We ran AFQMC on cubic magnesium oxide [F4̄3m] and found that its atomic volume is 12.0 Å^3/atom. Experiment gives MgO (Fm-3m) a volume of 9.35 Å³/atom (300 K, diffraction).

We ran PBEsol+U on tetragonal Li₂BaTiO₄ [I4̄2m] and found that its atomic volume is 13.2 Å^3/atom.

When orthorhombic LaAuS₂ [Pnnm] is calculated with DFT-PBEsol, the atomic volume is 24.5 Å^3/atom.

When tetragonal Ti₂WIn [P4/mmm] (+1% uniaxial strain along [110]) is calculated with PET-OMat-S (machine-learned potential), the atomic volume is 17.8 Å^3/atom.

When chalcopyrite CuBSe₂ is calculated with PBEsol+D3, the atomic volume is 16.5 Å^3/atom.

We ran rVV10 on Rb2ZrCl6 [R-3] (+1.2% biaxial strain in the (11-20) plane) and found that its atomic volume is 28.8 Å^3/atom. Measurements on unstrained Rb2ZrCl6 (Fm-3m) find a volume of 29.29 Å³/atom (diffraction).

When LaZnGa3 [I4mm] is calculated with DFT-PBEsol, the atomic volume is 19.3 Å^3/atom.

We ran LDA+SOC on trigonal SnGe₅Se₅Te [P3m1] and found that its atomic volume is 22.9 Å^3/atom.

When monoclinic BaAuO₂ [C2/m] is calculated with DFT (LDA), the atomic volume is 21.7 Å^3/atom.

When tetragonal PdCuGa₂ [P4/mmm] is calculated with rMS-RPBEl (remark: doubtful: it relaxed to a cell whose proportions differ from the given one's by over 8%), the atomic volume is 14.0 Å^3/atom.

When hexagonal BaCdBO₃F [P6̄] is calculated with MS1, the atomic volume is 15.3 Å^3/atom.

We ran optB88-vdW on W2CuPt [Pmmm] and found that its atomic volume is 14.9 Å^3/atom.

When rhombohedral CsBrF₂ [R3̄m] is calculated with DFT-PBEsol, the atomic volume is 23.1 Å^3/atom.

When monoclinic Mo₃S₃Se₂Te [Cm] (+0.75% biaxial strain in the (001) plane) is calculated with MACE-MPA-0+D3(BJ) (machine-learned potential), the atomic volume is 20.0 Å^3/atom.

We ran PBEsol+D3(BJ) on trigonal Cu₂Sn₃ [P3̄m1] and found that its atomic volume is 19.7 Å^3/atom.

We ran r²SCAN+D4 on monoclinic La₆P₂Se₃S [C2] and found that its atomic volume is 27.5 Å^3/atom.